Simulation summary

Formula  Space group  Functional  Remark  Heat of formation [eV per atom]  experimental value
hexagonal CsIrTe2  P63/mmc  MACE-MPA-0+D3(BJ) (machine-learned potential)  -  -0.46  -
MgRu2B2  P4/mbm  r2SCAN  -  -0.27  -
CsRbHgGeSe4  I222  LDA  -  -0.71  -
fergusonite YTaO4  C2/c  HSE06  doubtful: it includes the strain energy of another functional's geometry  -3.40  formation enthalpy -2067 kJ/mol (powder, 298 K, oxide melt solution calorimetry)